DFT results

Task: estimate the PBEsol+D3(BJ) result for Ag2AlGaS4 (space group #82).
Answer: compression modulus 80 GPa

Task: estimate the DFT (PBEsol) result for LiAlPI (space group #186) (+1% biaxial strain in the (0001) plane).
Answer: average volume per atom 26.2 Å³ per atom

Q: What does DFT-LDA give for TaMoN2 (space group #123) (remark: doubtful)?
A: The density of states N(E) averaged over approximately EF ± 0.2 eV is 0.548 states/eV per atom and the avg. Fermi velocity vF is 6.157 10⁵ m/s.

Task: estimate the MACE-MPA-0 (machine-learned potential) result for WNb5 (space group P2/m).
Answer: lowest optical phonon frequency at Γ (imaginary shown as negative) 88.56 cm^-1

Q: What does DFT-LDA give for ScNbP2I2 (space group #6) (remark: doubtful: it includes the strain energy of another functional's geometry)?
A: The formation enthalpy is -0.81 eV per atom.

As measured, In0.8Al0.2P (P63mc) has a band gap of 1.8 eV (nanostructure, 300 K, broad cathodoluminescence peak assigned to the shell).
Task: estimate the PBEsol0 result for ordered In0.8Al0.2P (space group #160) (on the lattice of In4AlAs5).
Answer: calculated Eg 1.53 eV

Task: estimate the PET-OMAD-S (machine-learned potential) result for TiRh2CuAl8 (space group #65).
Answer: formation enthalpy -0.33 eV per atom

Task: estimate the DFT-LDA result for In4GaAlN6 (space group #156) (remark: doubtful: the gap is so narrow that the bands may be inverted).
Answer: electron band mass 0.05 m0

Q: What does rev-vdW-DF2 give for Ca2LaCP (space group P4mm) (+1.5% biaxial strain in the (001) plane)?
A: The density of states N(E) averaged over approximately EF ± 0.2 eV is 0.110 states/eV per atom.

Task: estimate the CHGNet 0.3.0 (machine-learned potential) result for Nb2Mo5 (space group #69) (-2% uniaxial strain along [100]).
Answer: average volume per atom 16.5 Å³ per atom

Q: What does rigid-ion Morse (force field) give for ZrGe3O8 (space group #12) (at 6 GPa)?
A: The average volume per atom is 10.0 Å³ per atom.

Task: estimate the r2SCAN meta-GGA result for MgAl2SiO6 (space group #164).
Answer: reciprocal of the direction-averaged inverse hole effective mass 1.313 m0

Task: estimate the DFT (PBEsol) result for Al4SbN3 (space group #8) (on the lattice of Al4AsN3).
Answer: calculated Eg 0.00 eV

Task: estimate the DFT (PBE) result for InGaPSb (space group #156) (on the lattice of InGaAsSb).
Answer: nearest-neighbor distance averaged over all atoms 2.594 Å and mean bond length between the P site and its 4 nearest neighbours 2.591 Å

In the lab, TiPt3 (Pm-3m) shows a volume of 14.80 Å³/atom (diffraction).
Task: estimate the DFT (PBE) result for L12 TiPt3.
Answer: average volume per atom 15.4 Å³ per atom

When unstrained YNbO4 (C2/c) is measured, the volume is 12.36 Å³/atom (diffraction).
Task: estimate the vdW-DF result for fergusonite YNbO4 (space group C2/c) (+2.25% uniaxial strain along [001]) (remark: doubtful: this method may have relaxed the cell to another structure than the given one).
Answer: average volume per atom 13.1 Å³ per atom